{"compound": "rock-salt titanium nitride", "space_group": "Fm-3m", "method": "PBE", "density of states within about 0.4 eV of the Fermi level [states/eV per atom]": 0.425}
{"compound": "rock-salt yttrium monoselenide", "space_group": "Fm-3m", "system": "-1% biaxial strain in the (001) plane", "method": "PBEsol", "resistivity times mean free path, ρλ (in the basal plane) [10⁻¹⁶ Ω m²]": 10.43, "resistivity times mean free path, ρλ (along c) [10⁻¹⁶ Ω m²]": 10.60, "energy relative to the unstrained cell [meV/atom]": 3.635, "mean in-plane stress, positive in tension [GPa]": -2.597}
{"compound": "VZrTiN3", "space_group": "I4mm", "method": "LDA", "density of states within about 0.2 eV of the Fermi level [states/eV per atom]": 0.550}
{"compound": "lithium zirconium nitride", "space_group": "P-3m1", "system": "+1.6% biaxial strain in the (0001) plane, other dimensions held", "method": "PBEsol", "mean electron mass [m_e]": 0.79}
{"compound": "AlBNP", "space_group": "P3m1", "system": "-1.5% uniaxial strain along [1-100]", "method": "PBE", "remark": "without LO-TO splitting", "top optical phonon [cm-1]": 832}
{"compound": "HgAl2Se4", "space_group": "I-4", "system": "on the lattice of HgAl2S4", "method": "PBEsol", "elastic constant C33 [GPa]": 85.56, "elastic constant C44 [GPa]": 33.20, "Poisson's ratio (Hill average)": 0.361, "longitudinal speed of sound in a polycrystal [km/s]": 4.055, "transverse speed of sound in a polycrystal [km/s]": 1.893, "elastic Debye temperature [K]": 226.0}
{"compound": "ordered In0.5Al0.5N", "space_group": "R3m", "system": "+3% biaxial strain in the (0001) plane", "method": "revPBE+D3(BJ)", "hole mass (harmonic mean over directions) [m_e]": 0.344}
{"compound": "rock-salt CaS", "space_group": "Fm-3m", "observed": "volume = 23.03 Å³/atom (diffraction)", "method": "PET-OMAD-S (machine-learned potential)", "volume [Å³/atom]": 22}
{"compound": "LaYSn6", "space_group": "Fm-3m", "method": "PBEsol", "density [g/cm³]": 7.563, "mean distance to the nearest neighbour [Å]": 3.317, "lattice constant a [Å]": 9.381, "mean distance from La to its 12 nearest neighbours [Å]": 3.317, "mean distance from Y to its 12 nearest neighbours [Å]": 3.317}
{"compound": "CsBr", "space_group": "Pm-3m", "system": "on the lattice of CsCl", "observed": "unstrained CsBr (CsCl type, Pm-3m): band gap = 7.3 eV (mostly low-temperature values)", "method": "GW (G0W0@PBE)", "calculated band gap [eV]": 6.6}
{"compound": "hcp Hf", "space_group": "P63/mmc", "method": "PBE", "density of states within about 0.2 eV of the Fermi level [states/eV per atom]": 0.787, "mean Fermi velocity [10⁵ m/s]": 3.713}
{"compound": "rhombohedral aluminum fluoride", "observed": "AlF3 (phase not stated): thermal conductivity = 0.31 W/(m K) (cross-plane, 0.194-0.544 um film on sapphire)", "method": "PET-OMat-S (machine-learned potential)", "mean lattice thermal conductivity at 300 K [W/(m K)]": 16.43, "lattice thermal conductivity across the c axis at 300 K [W/(m K)]": 15.13, "lattice thermal conductivity along the c axis at 300 K [W/(m K)]": 19.02, "mean lattice thermal conductivity at 300 K with a single isotope of each element [W/(m K)]": 16.43}
{"compound": "titanium", "space_group": "P6/mmm", "observed": "C13 = 60.8 GPa (300 K, measured polycrystal stiffness), C33 = 228.4 GPa (300 K, measured polycrystal stiffness), C44 = 70.5 GPa (300 K, measured polycrystal stiffness); Ti (P63/mmc): plasma energy = 2.52 eV (Drude fit by eye to infrared optical constants)", "method": "PBEsol", "elastic constant C13 [GPa]": 58.30, "elastic constant C33 [GPa]": 259.8, "elastic constant C44 [GPa]": 56.30, "Drude plasma energy (mean over directions) [eV]": 3.296, "Drude plasma energy (in the basal plane) [eV]": 3.281, "Drude plasma energy (along c) [eV]": 3.325}
{"compound": "rutile SnO2", "space_group": "P42/mnm", "system": "started as Pnnm", "observed": "highest zone-centre phonon = 779.5 cm⁻¹ (rutile, powder, 80 K, Raman spectroscopy)", "method": "PBEsol", "remark": "without LO-TO splitting", "top optical phonon [cm-1]": 733}
{"compound": "hcp Ru", "space_group": "P63/mmc", "system": "at 4.5 GPa", "observed": "Ru (P63/mmc) at ambient pressure: bulk modulus = 327.1 GPa", "method": "PET-OMAD-S (machine-learned potential)", "bulk modulus [GPa]": 344}
{"compound": "boron nitride", "space_group": "Fmm2", "system": "-0.5% biaxial strain in the (010) plane", "observed": "BN (hexagonal (h-BN), P63/mmc): smallest direct gap = 6.45 eV (film, doped, 300 K, photocurrent excitation spectroscopy)", "method": "HSE06", "calculated smallest direct gap [eV]": 5.950}
{"compound": "MoPt", "space_group": "Pmma", "method": "revTPSS", "remark": "doubtful: the average over energy may be far from the value at the Fermi level itself, and can even change the other way", "density of states within about 0.2 eV of the Fermi level [states/eV per atom]": 0.693}
{"compound": "RuIr", "space_group": "P4/mmm", "method": "PBEsol", "bulk modulus [GPa]": 370}
{"compound": "wurtzite indium nitride", "system": "-3% biaxial strain in the (0001) plane", "observed": "InN (P63mc): C44 = 55 GPa (film, grazing-incidence inelastic x-ray scattering)", "method": "PBEsol", "elastic constant C44 [GPa]": 41.21, "energy relative to the unstrained cell [meV/atom]": 23.67, "mean in-plane stress, positive in tension [GPa]": -8.210, "Poisson's ratio (Hill average)": 0.352, "longitudinal speed of sound in a polycrystal [km/s]": 5.628, "transverse speed of sound in a polycrystal [km/s]": 2.686}
{"compound": "rock-salt hafnium nitride", "space_group": "Fm-3m", "observed": "HfN (Fm-3m): plasma energy = 8.09 eV (film, 295 K, Drude-Lorentz fit to published optical spectra)", "method": "LDA", "density of states within about 0.2 eV of the Fermi level [states/eV per atom]": 0.292, "mean Fermi velocity [10⁵ m/s]": 11.30, "Drude plasma energy (mean over directions) [eV]": 9.507, "resistivity times mean free path, ρλ (mean over directions) [10⁻¹⁶ Ω m²]": 6.393}
{"compound": "AlB2N2P", "space_group": "P3m1", "method": "r²SCAN", "remark": "doubtful", "hole mass (harmonic mean over directions) [m_e]": 0.367}
{"compound": "ordered In0.5Ga0.5P", "space_group": "P3m1", "system": "+2.4% uniaxial strain along [0001]", "method": "PET-OMAD-S (machine-learned potential)", "energy relative to the unstrained cell [meV/atom]": 5.481, "uniaxial stress, positive in tension [GPa]": 3.206}
{"compound": "HfZrTi2N2", "space_group": "Amm2", "method": "PET-OMAD-S (machine-learned potential)", "lowest optical phonon at the zone centre (negative if imaginary) [cm⁻¹]": 133.9}
{"compound": "calcium disilicide", "space_group": "I4/mmm", "method": "WC", "density of states within about 0.2 eV of the Fermi level [states/eV per atom]": 0.405, "mean Fermi velocity [10⁵ m/s]": 6.748}